Relaxed structures from a DFT study of BP (F-43m) with Ge on 3.12% of the B sites (1.3×10²¹ cm⁻³); periodic array of neutral dopants, at the undoped r2SCAN lattice

They can include metastable forms, forms that only their symmetry keeps from distorting, and reference structures, such as a clean host or a free molecule. Many lattices were held, and may come from another functional.

A doped cell (31 B, 1 Ge and 32 P atoms), relaxed in r2SCAN on the undoped crystal's lattice:
64
Lattice="9.0723 0 0 0 9.0723 0 0 0 9.0723" pbc="T T T"
B 6.768 2.303 0.002
B 2.306 6.766 0.002
P 5.666 1.131 1.132
P 3.423 3.419 1.134
P 7.94 3.406 1.132
P 5.652 5.649 1.133
P 1.135 5.662 1.132
P 3.409 7.937 1.132
P 1.274 1.271 1.271
P 7.801 7.798 1.271
B 6.769 0.001 2.304
B 4.54 2.268 2.269
B 9.071 2.303 2.304
B 2.272 4.537 2.269
B 6.804 4.532 2.269
B 0.005 6.765 2.304
B 4.535 6.8 2.269
B 2.306 9.067 2.304
P 3.423 1.133 3.42
P 7.94 1.132 3.407
P 1.136 3.419 3.42
P 5.672 3.4 3.401
P 7.939 5.649 3.42
P 3.404 5.668 3.401
P 1.135 7.936 3.407
P 5.652 7.935 3.42
B 2.272 2.268 4.537
B 6.804 2.268 4.532
B 0.002 4.534 4.535
B 4.538 4.534 4.535
B 2.271 6.8 4.533
B 6.803 6.8 4.537
B 0.002 9.07 4.535
B 4.537 9.07 4.535
P 5.652 1.133 5.65
P 7.939 3.419 5.65
P 1.135 1.132 5.663
P 3.404 3.4 5.669
P 1.136 5.649 5.65
P 5.671 5.668 5.669
P 3.422 7.936 5.65
P 7.94 7.936 5.663
B 2.306 0.001 6.766
B 0.005 2.303 6.766
B 4.535 2.268 6.801
B 2.271 4.532 6.801
B 6.803 4.537 6.801
B 4.54 6.8 6.801
B 9.07 6.766 6.766
B 6.769 9.067 6.766
P 7.801 1.271 7.798
P 1.274 7.798 7.798
P 3.409 1.132 7.937
P 1.135 3.406 7.937
P 5.652 3.419 7.936
P 3.422 5.649 7.936
P 7.94 5.662 7.937
P 5.666 7.936 7.937
B 2.306 2.303 9.068
B 0.002 4.534 9.071
B 4.537 4.534 9.071
B 6.769 6.765 9.068
Ge 0.002 9.07 9.071
B 4.537 9.07 9.071
